Simulation summary

Compound, Space group, Case, experiment, Theory, Remark, V/N [Å^3/atom]
LaAgSb2, P4/nmm, ε_biax = -2.4% in the (100) plane, -, PBEsol, -, 24.8
C15 HfV2, Fd-3m, -, volume = 16.80 Å³/atom (diffraction), r2SCAN, -, 16.1
Cs2SnBr3I3, R3m, -, -, WC, -, 39.2
MnCoAl2, P4/mmm, ε_biax = -1.2% in the (110) plane, -, PBEsol, -, 11.6
Sr2CdWO6, Pmmn, -, -, PBEsol, -, 13.9
BaMnPb2, I4/mmm, -, -, PET-OMat-S (machine-learned potential), not the ground state, 33.8
Hg, P6/mmm, uniaxial strain ε = +1.6% along [0001], unstrained Hg (P21/c): volume = 45.13 Å³/atom (diffraction), PBE+D3, -, 28.8
InGa5P3Sb3, Cm, -, -, PBEsol, -, 24.9